DFT results

- intermetallic Ta6Mo (C2/m): r2SCAN volume per atom 18 Å3/atom
- KP (P212121): r²SCAN+rVV10 volume per atom 27 Å3/atom; vs experiment: volume 27.59 Å³/atom (diffraction)
- MgPt2Se6 (magnesium platinum selenide) (C2/m), NSP calculation: r2SCAN volume per atom 22 Å3/atom
- CdTi2O5 (cadmium titanium oxide) (Cmcm): r²SCAN+rVV10 volume per atom 12 Å3/atom